First-principles data

According to DFT (PBEsol), the (100) SiGe5 surface in No. 119 (6.0 Å film, hydrogen-capped) has a CBM depth below vacuum of 3.29 eV. At the DFT (PBE) level, the (010) ordered Sn0.5Ge0.5O2 surface in No. 31 (9.3 Å film) shows a CBM depth below vacuum of 6.59 eV. At the DFT (PBEsol) level, the (11-20) Al5P3N2 surface in No. 160 (3.6 Å film) shows a CBM depth below vacuum of 3.53 eV. According to DFT (PBEsol), the (11-20) CdGa4As4S surface in No. 160 (4.0 Å film) has a CBM depth below vacuum of 3.65 eV. According to DFT (PBEsol), the (100) Ga3PAs2 surface in No. 44 (5.9 Å film) has a CBM depth below vacuum of 4.94 eV. At the DFT (PBEsol) level, the (100) surface of TiSnO4 in Pmn21 (9.2 Å film) shows a CBM depth below vacuum of 4.90 eV. When Mg0.2Zn0.8O (P63mc) is measured, the electron affinity is 3.7 eV (film, UPS and UV-vis Tauc gap). At the B3LYP level, the (110) ordered Mg0.2Zn0.8O surface in No. 139 (6.4 Å film) shows a CBM depth below vacuum of 2.91 eV. According to r2SCAN meta-GGA, the (010) ordered In0.8Al0.2Sb surface in No. 8 (9.1 Å film) has a CBM depth below vacuum of 3.79 eV. In experiments on GaSb (cubic, F-43m), the electron affinity is 4.06 eV (300 K). At the HSE06@PBE level, the (11-20) 2H-gallium antimonide surface (8.6 Å film) shows a CBM depth below vacuum of 3.64 eV. According to PBE+D3(BJ), a nanosheet of BiSbSeTe2 in No. 160 (2 layers) (remark: doubtful) has a CBM depth below vacuum of 4.53 eV. At the HSE06@PBE level, the (0001) gallium(III) selenide surface in No. 178 (9.6 Å film) shows a CBM depth below vacuum of 4.23 eV. According to PBE+D3, a sheet of SnBeS2 in Cm (3 layers) (remark: doubtful) has a CBM depth below vacuum of 4.47 eV. At the DFT (PBEsol) level, the (11-20) sodium yttrium sulfide surface in No. 166 (9.8 Å film) shows a CBM depth below vacuum of 2.92 eV. According to BLYP, the (11-20) surface of Al2NP in P3m1 (10.5 Å film) has a CBM depth below vacuum of 3.69 eV. At the HSE06@PBE level, a thin film exposing the (010) face of CsRbAu2Se2 (about 11 Å thick (on the ordered crystal's own axes), with Ag for the outermost Rb) shows a CBM depth below vacuum of 3.28 eV. As measured, SnSe (orthorhombic (GeS-type, Pnma)) has an electron affinity of 4.03 eV ((100) face, photoemission plus optical absorption). At the PBE0@PBE level, a nanosheet of alpha-tin monoselenide in No. 62 (2 layers) shows a CBM depth below vacuum of 2.98 eV. At the DFT (PBEsol) level, the (11-20) CuPt-ordered In0.5Ga0.5P surface (6.0 Å film) shows a CBM depth below vacuum of 4.86 eV. According to DFT (PBEsol), the (110) surface of InBi in F-43m (9.7 Å film) has a CBM depth below vacuum of 4.02 eV. According to DFT-LDA, the (11-20) ordered Mg0.25Zn0.75O surface in No. 160 (4.8 Å film) has a CBM depth below vacuum of 4.28 eV. At the DFT (PBE) level, the (001) ordered Hf0.5Ti0.5O2 surface in No. 4 (5.0 Å film) shows a CBM depth below vacuum of 1.98 eV. According to DFT (PBEsol), the (010) ordered In0.25Ga0.75N surface in No. 8 (4.9 Å film) has a CBM depth below vacuum of 4.61 eV. According to DFT-LDA, the (100) surface of Ga2BAsSb2 in Imm2 (4.0 Å film) has a CBM depth below vacuum of 4.01 eV. According to r2SCAN meta-GGA, the (110) surface of LiGaO2 in P4/mmm (8.5 Å film) has a CBM depth below vacuum of 4.74 eV. As measured, the (110) surface of AlSb (F-43m) has an electron affinity of 3.65 eV (single crystal, (110) face, photoelectric threshold minus gap). According to DFT (PBE), the (110) surface of AlSb in F-43m (13.1 Å film) has a CBM depth below vacuum of 4.00 eV.